DFT results

DFT-r2SCAN gives CdZnS2 (space group P-4m2) a r2SCAN phonon thermal conductivity in the a direction at 300 K from Boltzmann transport theory of 14.33 W m⁻¹ K⁻¹, a κL along b at 300 K (r2SCAN, phonon BTE) of 14.33 W m⁻¹ K⁻¹, a lattice thermal conductivity κL in the c direction at 300 K from the phonon BTE with the r2SCAN functional of 13.16 W m⁻¹ K⁻¹, a Λ at κ_cum/κL = 0.5 (r2SCAN phonon BTE, 300 K) of 166.5 nm, an average LTC at 300 K excluding isotope scattering, from r2SCAN Boltzmann transport calculations of 14.85 W m⁻¹ K⁻¹ and a four-phonon scattering rate of heat-carrying phonons normalized to their total rate at 300 K (Boltzmann equation, r2SCAN functional) of 23.0 %.
DFT-r2SCAN predicts that BaCuScS3 (space group Cmcm) has a r2SCAN phonon thermal conductivity in the a direction at 300 K from Boltzmann transport theory of 4.32 W m⁻¹ K⁻¹, a κL along b at 300 K (r2SCAN, phonon BTE) of 2.37 W m⁻¹ K⁻¹, a lattice thermal conductivity κL in the c direction at 300 K from the phonon BTE with the r2SCAN functional of 2.77 W m⁻¹ K⁻¹, a Λ at κ_cum/κL = 0.5 (r2SCAN phonon BTE, 300 K) of 17.1 nm, an average LTC at 300 K excluding isotope scattering, from r2SCAN Boltzmann transport calculations of 3.18 W m⁻¹ K⁻¹ and a four-phonon scattering rate of heat-carrying phonons normalized to their total rate at 300 K (Boltzmann equation, r2SCAN functional) of 8.7 %.
r2SCAN+rVV10 predicts that HgCdTe2 (space group #115) has a r2SCAN phonon thermal conductivity in the a direction at 300 K from Boltzmann transport theory of 0.86 W m⁻¹ K⁻¹, a κL along b at 300 K (r2SCAN, phonon BTE) of 0.86 W m⁻¹ K⁻¹, a lattice thermal conductivity κL in the c direction at 300 K from the phonon BTE with the r2SCAN functional of 0.78 W m⁻¹ K⁻¹, a Λ at κ_cum/κL = 0.5 (r2SCAN phonon BTE, 300 K) of 9.3 nm, an average LTC at 300 K excluding isotope scattering, from r2SCAN Boltzmann transport calculations of 0.84 W m⁻¹ K⁻¹ and a four-phonon scattering rate of heat-carrying phonons normalized to their total rate at 300 K (Boltzmann equation, r2SCAN functional) of 43.0 %.
r2SCAN+rVV10 gives kesterite Ag2ZnSnTe4 a r2SCAN phonon thermal conductivity in the a direction at 300 K from Boltzmann transport theory of 1.48 W m⁻¹ K⁻¹, a κL along b at 300 K (r2SCAN, phonon BTE) of 1.48 W m⁻¹ K⁻¹, a lattice thermal conductivity κL in the c direction at 300 K from the phonon BTE with the r2SCAN functional of 1.41 W m⁻¹ K⁻¹, a Λ at κ_cum/κL = 0.5 (r2SCAN phonon BTE, 300 K) of 63.4 nm, an average LTC at 300 K excluding isotope scattering, from r2SCAN Boltzmann transport calculations of 1.46 W m⁻¹ K⁻¹ and a four-phonon scattering rate of heat-carrying phonons normalized to their total rate at 300 K (Boltzmann equation, r2SCAN functional) of 29.6 %.
DFT-r2SCAN predicts that HgGa4Sb4Te (space group #160) has a r2SCAN phonon thermal conductivity in the a direction at 300 K from Boltzmann transport theory of 4.81 W m⁻¹ K⁻¹, a κL along b at 300 K (r2SCAN, phonon BTE) of 4.81 W m⁻¹ K⁻¹, a lattice thermal conductivity κL in the c direction at 300 K from the phonon BTE with the r2SCAN functional of 1.30 W m⁻¹ K⁻¹, a Λ at κ_cum/κL = 0.5 (r2SCAN phonon BTE, 300 K) of 29.1 nm, an average LTC at 300 K excluding isotope scattering, from r2SCAN Boltzmann transport calculations of 3.69 W m⁻¹ K⁻¹ and a four-phonon scattering rate of heat-carrying phonons normalized to their total rate at 300 K (Boltzmann equation, r2SCAN functional) of 22.4 %.
DFT-r2SCAN predicts that CuCd2GaS4 (space group I-42m) has a r2SCAN phonon thermal conductivity in the a direction at 300 K from Boltzmann transport theory of 5.59 W m⁻¹ K⁻¹, a κL along b at 300 K (r2SCAN, phonon BTE) of 5.59 W m⁻¹ K⁻¹, a lattice thermal conductivity κL in the c direction at 300 K from the phonon BTE with the r2SCAN functional of 4.78 W m⁻¹ K⁻¹, a Λ at κ_cum/κL = 0.5 (r2SCAN phonon BTE, 300 K) of 105.4 nm, an average LTC at 300 K excluding isotope scattering, from r2SCAN Boltzmann transport calculations of 5.40 W m⁻¹ K⁻¹ and a four-phonon scattering rate of heat-carrying phonons normalized to their total rate at 300 K (Boltzmann equation, r2SCAN functional) of 18.5 %.
DFT-r2SCAN gives LaTaN3 (space group P21/c) a r2SCAN phonon thermal conductivity in the a direction at 300 K from Boltzmann transport theory of 5.57 W m⁻¹ K⁻¹, a κL along b at 300 K (r2SCAN, phonon BTE) of 4.67 W m⁻¹ K⁻¹, a lattice thermal conductivity κL in the c direction at 300 K from the phonon BTE with the r2SCAN functional of 6.76 W m⁻¹ K⁻¹, a Λ at κ_cum/κL = 0.5 (r2SCAN phonon BTE, 300 K) of 23.8 nm, an average LTC at 300 K excluding isotope scattering, from r2SCAN Boltzmann transport calculations of 5.38 W m⁻¹ K⁻¹ and a four-phonon scattering rate of heat-carrying phonons normalized to their total rate at 300 K (Boltzmann equation, r2SCAN functional) of 6.9 %.
DFT-r2SCAN predicts that Cs2LiAl3F12 (space group #166) has a r2SCAN phonon thermal conductivity in the a direction at 300 K from Boltzmann transport theory of 2.39 W m⁻¹ K⁻¹, a κL along b at 300 K (r2SCAN, phonon BTE) of 2.39 W m⁻¹ K⁻¹, a lattice thermal conductivity κL in the c direction at 300 K from the phonon BTE with the r2SCAN functional of 1.00 W m⁻¹ K⁻¹, a Λ at κ_cum/κL = 0.5 (r2SCAN phonon BTE, 300 K) of 2.6 nm, an average LTC at 300 K excluding isotope scattering, from r2SCAN Boltzmann transport calculations of 1.93 W m⁻¹ K⁻¹ and a four-phonon scattering rate of heat-carrying phonons normalized to their total rate at 300 K (Boltzmann equation, r2SCAN functional) of 17.2 %.
DFT-r2SCAN predicts that Zr8O3N (space group #12) (remark: without scattering by electrons; metallic, and in good metals electrons carry most of the heat; the lattice part leaves out scattering by electrons, so may be too high) has a r2SCAN phonon thermal conductivity in the a direction at 300 K from Boltzmann transport theory of 13.50 W m⁻¹ K⁻¹, a κL along b at 300 K (r2SCAN, phonon BTE) of 16.57 W m⁻¹ K⁻¹, a lattice thermal conductivity κL in the c direction at 300 K from the phonon BTE with the r2SCAN functional of 15.34 W m⁻¹ K⁻¹, an average LTC at 300 K excluding isotope scattering, from r2SCAN Boltzmann transport calculations of 16.21 W m⁻¹ K⁻¹ and a maximum directional lattice thermal conductivity at 300 K from the Boltzmann transport equation with r2SCAN of 16.57 W m⁻¹ K⁻¹.
r2SCAN+rVV10 gives olivine-type Mg2SiS4 a r2SCAN phonon thermal conductivity in the a direction at 300 K from Boltzmann transport theory of 3.70 W m⁻¹ K⁻¹, a κL along b at 300 K (r2SCAN, phonon BTE) of 5.00 W m⁻¹ K⁻¹, a lattice thermal conductivity κL in the c direction at 300 K from the phonon BTE with the r2SCAN functional of 7.32 W m⁻¹ K⁻¹, a Λ at κ_cum/κL = 0.5 (r2SCAN phonon BTE, 300 K) of 34.5 nm, an average LTC at 300 K excluding isotope scattering, from r2SCAN Boltzmann transport calculations of 5.44 W m⁻¹ K⁻¹ and a four-phonon scattering rate of heat-carrying phonons normalized to their total rate at 300 K (Boltzmann equation, r2SCAN functional) of 5.5 %.
DFT-r2SCAN predicts that GaAl2N3 (space group #8) has a r2SCAN phonon thermal conductivity in the a direction at 300 K from Boltzmann transport theory of 110.31 W m⁻¹ K⁻¹, a κL along b at 300 K (r2SCAN, phonon BTE) of 156.10 W m⁻¹ K⁻¹, a lattice thermal conductivity κL in the c direction at 300 K from the phonon BTE with the r2SCAN functional of 116.50 W m⁻¹ K⁻¹, a Λ at κ_cum/κL = 0.5 (r2SCAN phonon BTE, 300 K) of 623.6 nm, an average LTC at 300 K excluding isotope scattering, from r2SCAN Boltzmann transport calculations of 134.65 W m⁻¹ K⁻¹ and a four-phonon scattering rate of heat-carrying phonons normalized to their total rate at 300 K (Boltzmann equation, r2SCAN functional) of 2.0 %.
DFT-r2SCAN gives Mo2O3 (space group #167) (remark: without scattering by electrons) a r2SCAN phonon thermal conductivity in the a direction at 300 K from Boltzmann transport theory of 34.46 W m⁻¹ K⁻¹, a κL along b at 300 K (r2SCAN, phonon BTE) of 34.46 W m⁻¹ K⁻¹, a lattice thermal conductivity κL in the c direction at 300 K from the phonon BTE with the r2SCAN functional of 48.45 W m⁻¹ K⁻¹, an average LTC at 300 K excluding isotope scattering, from r2SCAN Boltzmann transport calculations of 43.78 W m⁻¹ K⁻¹ and a maximum directional lattice thermal conductivity at 300 K from the Boltzmann transport equation with r2SCAN of 48.45 W m⁻¹ K⁻¹.
DFT-r2SCAN predicts that MgZn3Se4 (space group #121) has a r2SCAN phonon thermal conductivity in the a direction at 300 K from Boltzmann transport theory of 12.94 W m⁻¹ K⁻¹, a κL along b at 300 K (r2SCAN, phonon BTE) of 12.94 W m⁻¹ K⁻¹, a lattice thermal conductivity κL in the c direction at 300 K from the phonon BTE with the r2SCAN functional of 12.88 W m⁻¹ K⁻¹, a Λ at κ_cum/κL = 0.5 (r2SCAN phonon BTE, 300 K) of 161.1 nm, an average LTC at 300 K excluding isotope scattering, from r2SCAN Boltzmann transport calculations of 13.47 W m⁻¹ K⁻¹ and a four-phonon scattering rate of heat-carrying phonons normalized to their total rate at 300 K (Boltzmann equation, r2SCAN functional) of 15.0 %.
DFT-r2SCAN predicts that LiAlO2 (space group P41212) has a r2SCAN phonon thermal conductivity in the a direction at 300 K from Boltzmann transport theory of 17.20 W m⁻¹ K⁻¹, a κL along b at 300 K (r2SCAN, phonon BTE) of 17.20 W m⁻¹ K⁻¹, a lattice thermal conductivity κL in the c direction at 300 K from the phonon BTE with the r2SCAN functional of 21.59 W m⁻¹ K⁻¹, a Λ at κ_cum/κL = 0.5 (r2SCAN phonon BTE, 300 K) of 75.7 nm, an average LTC at 300 K excluding isotope scattering, from r2SCAN Boltzmann transport calculations of 18.84 W m⁻¹ K⁻¹ and a four-phonon scattering rate of heat-carrying phonons normalized to their total rate at 300 K (Boltzmann equation, r2SCAN functional) of 4.8 %. When LiAlO2 (P41212) is measured, the thermal conductivity is 13.5 W/(m K) (300 K, experimental value quoted from Ortiz et al.).
DFT-r2SCAN predicts that RaGeO3 (space group #166) has a r2SCAN phonon thermal conductivity in the a direction at 300 K from Boltzmann transport theory of 4.08 W m⁻¹ K⁻¹, a κL along b at 300 K (r2SCAN, phonon BTE) of 4.08 W m⁻¹ K⁻¹, a lattice thermal conductivity κL in the c direction at 300 K from the phonon BTE with the r2SCAN functional of 4.76 W m⁻¹ K⁻¹, a Λ at κ_cum/κL = 0.5 (r2SCAN phonon BTE, 300 K) of 56.0 nm, an average LTC at 300 K excluding isotope scattering, from r2SCAN Boltzmann transport calculations of 4.32 W m⁻¹ K⁻¹ and a four-phonon scattering rate of heat-carrying phonons normalized to their total rate at 300 K (Boltzmann equation, r2SCAN functional) of 5.4 %.
DFT-r2SCAN predicts that RuSi4P4 (space group #1) has a r2SCAN phonon thermal conductivity in the a direction at 300 K from Boltzmann transport theory of 42.08 W m⁻¹ K⁻¹, a κL along b at 300 K (r2SCAN, phonon BTE) of 41.60 W m⁻¹ K⁻¹, a lattice thermal conductivity κL in the c direction at 300 K from the phonon BTE with the r2SCAN functional of 40.73 W m⁻¹ K⁻¹, a Λ at κ_cum/κL = 0.5 (r2SCAN phonon BTE, 300 K) of 210.1 nm, an average LTC at 300 K excluding isotope scattering, from r2SCAN Boltzmann transport calculations of 42.67 W m⁻¹ K⁻¹ and a four-phonon scattering rate of heat-carrying phonons normalized to their total rate at 300 K (Boltzmann equation, r2SCAN functional) of 2.2 %.
r2SCAN+rVV10 predicts that CdMnAl4S8 (space group P-4) (remark: without scattering by spins) has a r2SCAN phonon thermal conductivity in the a direction at 300 K from Boltzmann transport theory of 6.15 W m⁻¹ K⁻¹, a κL along b at 300 K (r2SCAN, phonon BTE) of 6.15 W m⁻¹ K⁻¹, a lattice thermal conductivity κL in the c direction at 300 K from the phonon BTE with the r2SCAN functional of 5.34 W m⁻¹ K⁻¹, an average LTC at 300 K excluding isotope scattering, from r2SCAN Boltzmann transport calculations of 5.96 W m⁻¹ K⁻¹ and a maximum directional lattice thermal conductivity at 300 K from the Boltzmann transport equation with r2SCAN of 6.15 W m⁻¹ K⁻¹.
DFT-r2SCAN gives CdZn2O3 (space group #9) a r2SCAN phonon thermal conductivity in the a direction at 300 K from Boltzmann transport theory of 10.89 W m⁻¹ K⁻¹, a κL along b at 300 K (r2SCAN, phonon BTE) of 9.17 W m⁻¹ K⁻¹, a lattice thermal conductivity κL in the c direction at 300 K from the phonon BTE with the r2SCAN functional of 10.58 W m⁻¹ K⁻¹, a Λ at κ_cum/κL = 0.5 (r2SCAN phonon BTE, 300 K) of 59.1 nm, an average LTC at 300 K excluding isotope scattering, from r2SCAN Boltzmann transport calculations of 10.57 W m⁻¹ K⁻¹ and a four-phonon scattering rate of heat-carrying phonons normalized to their total rate at 300 K (Boltzmann equation, r2SCAN functional) of 11.4 %.
r2SCAN+rVV10 predicts that Cd4Se3S (space group #25) has a r2SCAN phonon thermal conductivity in the a direction at 300 K from Boltzmann transport theory of 5.99 W m⁻¹ K⁻¹, a κL along b at 300 K (r2SCAN, phonon BTE) of 5.03 W m⁻¹ K⁻¹, a lattice thermal conductivity κL in the c direction at 300 K from the phonon BTE with the r2SCAN functional of 5.65 W m⁻¹ K⁻¹, a Λ at κ_cum/κL = 0.5 (r2SCAN phonon BTE, 300 K) of 138.4 nm, an average LTC at 300 K excluding isotope scattering, from r2SCAN Boltzmann transport calculations of 5.66 W m⁻¹ K⁻¹ and a four-phonon scattering rate of heat-carrying phonons normalized to their total rate at 300 K (Boltzmann equation, r2SCAN functional) of 42.3 %.
DFT-r2SCAN predicts that Li2ZnSnTe4 (space group #121) has a r2SCAN phonon thermal conductivity in the a direction at 300 K from Boltzmann transport theory of 8.01 W m⁻¹ K⁻¹, a κL along b at 300 K (r2SCAN, phonon BTE) of 8.01 W m⁻¹ K⁻¹, a lattice thermal conductivity κL in the c direction at 300 K from the phonon BTE with the r2SCAN functional of 3.75 W m⁻¹ K⁻¹, a Λ at κ_cum/κL = 0.5 (r2SCAN phonon BTE, 300 K) of 75.3 nm, an average LTC at 300 K excluding isotope scattering, from r2SCAN Boltzmann transport calculations of 6.81 W m⁻¹ K⁻¹ and a four-phonon scattering rate of heat-carrying phonons normalized to their total rate at 300 K (Boltzmann equation, r2SCAN functional) of 20.6 %.
DFT-r2SCAN predicts that Zn2Ga2O5 (space group #160) has a r2SCAN phonon thermal conductivity in the a direction at 300 K from Boltzmann transport theory of 10.80 W m⁻¹ K⁻¹, a κL along b at 300 K (r2SCAN, phonon BTE) of 10.80 W m⁻¹ K⁻¹, a lattice thermal conductivity κL in the c direction at 300 K from the phonon BTE with the r2SCAN functional of 9.18 W m⁻¹ K⁻¹, a Λ at κ_cum/κL = 0.5 (r2SCAN phonon BTE, 300 K) of 26.4 nm, an average LTC at 300 K excluding isotope scattering, from r2SCAN Boltzmann transport calculations of 10.48 W m⁻¹ K⁻¹ and a four-phonon scattering rate of heat-carrying phonons normalized to their total rate at 300 K (Boltzmann equation, r2SCAN functional) of 6.8 %.
r2SCAN+rVV10 gives AgCdGaTe3 (space group Cm) a r2SCAN phonon thermal conductivity in the a direction at 300 K from Boltzmann transport theory of 1.42 W m⁻¹ K⁻¹, a κL along b at 300 K (r2SCAN, phonon BTE) of 1.88 W m⁻¹ K⁻¹, a lattice thermal conductivity κL in the c direction at 300 K from the phonon BTE with the r2SCAN functional of 1.47 W m⁻¹ K⁻¹, a Λ at κ_cum/κL = 0.5 (r2SCAN phonon BTE, 300 K) of 41.5 nm, an average LTC at 300 K excluding isotope scattering, from r2SCAN Boltzmann transport calculations of 1.61 W m⁻¹ K⁻¹ and a four-phonon scattering rate of heat-carrying phonons normalized to their total rate at 300 K (Boltzmann equation, r2SCAN functional) of 30.0 %.
DFT-r2SCAN predicts that BiScS3 (space group #161) has a r2SCAN phonon thermal conductivity in the a direction at 300 K from Boltzmann transport theory of 2.07 W m⁻¹ K⁻¹, a κL along b at 300 K (r2SCAN, phonon BTE) of 2.07 W m⁻¹ K⁻¹, a lattice thermal conductivity κL in the c direction at 300 K from the phonon BTE with the r2SCAN functional of 2.55 W m⁻¹ K⁻¹, a Λ at κ_cum/κL = 0.5 (r2SCAN phonon BTE, 300 K) of 51.8 nm, an average LTC at 300 K excluding isotope scattering, from r2SCAN Boltzmann transport calculations of 2.23 W m⁻¹ K⁻¹ and a four-phonon scattering rate of heat-carrying phonons normalized to their total rate at 300 K (Boltzmann equation, r2SCAN functional) of 11.0 %.
DFT-r2SCAN predicts that BaCeN2 (space group #194) has a r2SCAN phonon thermal conductivity in the a direction at 300 K from Boltzmann transport theory of 2.91 W m⁻¹ K⁻¹, a κL along b at 300 K (r2SCAN, phonon BTE) of 2.91 W m⁻¹ K⁻¹, a lattice thermal conductivity κL in the c direction at 300 K from the phonon BTE with the r2SCAN functional of 3.14 W m⁻¹ K⁻¹, a Λ at κ_cum/κL = 0.5 (r2SCAN phonon BTE, 300 K) of 7.1 nm, an average LTC at 300 K excluding isotope scattering, from r2SCAN Boltzmann transport calculations of 2.99 W m⁻¹ K⁻¹ and a four-phonon scattering rate of heat-carrying phonons normalized to their total rate at 300 K (Boltzmann equation, r2SCAN functional) of 9.0 %.
DFT-r2SCAN predicts that Cs3BAsP (space group #9) has a r2SCAN phonon thermal conductivity in the a direction at 300 K from Boltzmann transport theory of 0.40 W m⁻¹ K⁻¹, a κL along b at 300 K (r2SCAN, phonon BTE) of 0.29 W m⁻¹ K⁻¹, a lattice thermal conductivity κL in the c direction at 300 K from the phonon BTE with the r2SCAN functional of 0.38 W m⁻¹ K⁻¹, a Λ at κ_cum/κL = 0.5 (r2SCAN phonon BTE, 300 K) of 13.3 nm, an average LTC at 300 K excluding isotope scattering, from r2SCAN Boltzmann transport calculations of 0.35 W m⁻¹ K⁻¹ and a four-phonon scattering rate of heat-carrying phonons normalized to their total rate at 300 K (Boltzmann equation, r2SCAN functional) of 18.1 %.
DFT-r2SCAN predicts that Gd3MgO (space group Pm-3m) (remark: without scattering by electrons or spins; metallic, and in good metals electrons carry most of the heat; the lattice part leaves out scattering by electrons, so may be too high) has a r2SCAN phonon thermal conductivity in the a direction at 300 K from Boltzmann transport theory of 7.35 W m⁻¹ K⁻¹, a κL along b at 300 K (r2SCAN, phonon BTE) of 7.35 W m⁻¹ K⁻¹, a lattice thermal conductivity κL in the c direction at 300 K from the phonon BTE with the r2SCAN functional of 7.35 W m⁻¹ K⁻¹, an average LTC at 300 K excluding isotope scattering, from r2SCAN Boltzmann transport calculations of 7.47 W m⁻¹ K⁻¹ and a maximum directional lattice thermal conductivity at 300 K from the Boltzmann transport equation with r2SCAN of 7.35 W m⁻¹ K⁻¹.
DFT-r2SCAN gives AgCu2TaS4 (space group #111) a r2SCAN phonon thermal conductivity in the a direction at 300 K from Boltzmann transport theory of 3.74 W m⁻¹ K⁻¹, a κL along b at 300 K (r2SCAN, phonon BTE) of 3.74 W m⁻¹ K⁻¹, a lattice thermal conductivity κL in the c direction at 300 K from the phonon BTE with the r2SCAN functional of 2.69 W m⁻¹ K⁻¹, a Λ at κ_cum/κL = 0.5 (r2SCAN phonon BTE, 300 K) of 131.2 nm, an average LTC at 300 K excluding isotope scattering, from r2SCAN Boltzmann transport calculations of 3.41 W m⁻¹ K⁻¹ and a four-phonon scattering rate of heat-carrying phonons normalized to their total rate at 300 K (Boltzmann equation, r2SCAN functional) of 17.4 %.
DFT-r2SCAN gives Cd3ZnO4 (space group #31) a r2SCAN phonon thermal conductivity in the a direction at 300 K from Boltzmann transport theory of 6.45 W m⁻¹ K⁻¹, a κL along b at 300 K (r2SCAN, phonon BTE) of 5.62 W m⁻¹ K⁻¹, a lattice thermal conductivity κL in the c direction at 300 K from the phonon BTE with the r2SCAN functional of 8.08 W m⁻¹ K⁻¹, a Λ at κ_cum/κL = 0.5 (r2SCAN phonon BTE, 300 K) of 26.6 nm, an average LTC at 300 K excluding isotope scattering, from r2SCAN Boltzmann transport calculations of 6.90 W m⁻¹ K⁻¹ and a four-phonon scattering rate of heat-carrying phonons normalized to their total rate at 300 K (Boltzmann equation, r2SCAN functional) of 16.1 %.
DFT-r2SCAN predicts that BaGa4O7 (space group #15) has a r2SCAN phonon thermal conductivity in the a direction at 300 K from Boltzmann transport theory of 4.03 W m⁻¹ K⁻¹, a κL along b at 300 K (r2SCAN, phonon BTE) of 3.70 W m⁻¹ K⁻¹, a lattice thermal conductivity κL in the c direction at 300 K from the phonon BTE with the r2SCAN functional of 6.14 W m⁻¹ K⁻¹, a Λ at κ_cum/κL = 0.5 (r2SCAN phonon BTE, 300 K) of 56.4 nm, an average LTC at 300 K excluding isotope scattering, from r2SCAN Boltzmann transport calculations of 4.67 W m⁻¹ K⁻¹ and a four-phonon scattering rate of heat-carrying phonons normalized to their total rate at 300 K (Boltzmann equation, r2SCAN functional) of 11.8 %.
DFT-r2SCAN predicts that cubic double perovskite Ba2ZnWO6 has a r2SCAN phonon thermal conductivity in the a direction at 300 K from Boltzmann transport theory of 4.56 W m⁻¹ K⁻¹, a κL along b at 300 K (r2SCAN, phonon BTE) of 4.56 W m⁻¹ K⁻¹, a lattice thermal conductivity κL in the c direction at 300 K from the phonon BTE with the r2SCAN functional of 4.56 W m⁻¹ K⁻¹, a Λ at κ_cum/κL = 0.5 (r2SCAN phonon BTE, 300 K) of 10.7 nm, an average LTC at 300 K excluding isotope scattering, from r2SCAN Boltzmann transport calculations of 4.60 W m⁻¹ K⁻¹ and a four-phonon scattering rate of heat-carrying phonons normalized to their total rate at 300 K (Boltzmann equation, r2SCAN functional) of 11.0 %.
DFT-r2SCAN predicts that MgCdGe2P4 (space group #82) has a r2SCAN phonon thermal conductivity in the a direction at 300 K from Boltzmann transport theory of 13.74 W m⁻¹ K⁻¹, a κL along b at 300 K (r2SCAN, phonon BTE) of 13.74 W m⁻¹ K⁻¹, a lattice thermal conductivity κL in the c direction at 300 K from the phonon BTE with the r2SCAN functional of 13.06 W m⁻¹ K⁻¹, a Λ at κ_cum/κL = 0.5 (r2SCAN phonon BTE, 300 K) of 290.8 nm, an average LTC at 300 K excluding isotope scattering, from r2SCAN Boltzmann transport calculations of 14.16 W m⁻¹ K⁻¹ and a four-phonon scattering rate of heat-carrying phonons normalized to their total rate at 300 K (Boltzmann equation, r2SCAN functional) of 9.2 %.
DFT-r2SCAN gives BaZrTeO6 (space group #163) a r2SCAN phonon thermal conductivity in the a direction at 300 K from Boltzmann transport theory of 4.51 W m⁻¹ K⁻¹, a κL along b at 300 K (r2SCAN, phonon BTE) of 4.51 W m⁻¹ K⁻¹, a lattice thermal conductivity κL in the c direction at 300 K from the phonon BTE with the r2SCAN functional of 2.78 W m⁻¹ K⁻¹, a Λ at κ_cum/κL = 0.5 (r2SCAN phonon BTE, 300 K) of 18.1 nm, an average LTC at 300 K excluding isotope scattering, from r2SCAN Boltzmann transport calculations of 3.97 W m⁻¹ K⁻¹ and a four-phonon scattering rate of heat-carrying phonons normalized to their total rate at 300 K (Boltzmann equation, r2SCAN functional) of 7.5 %.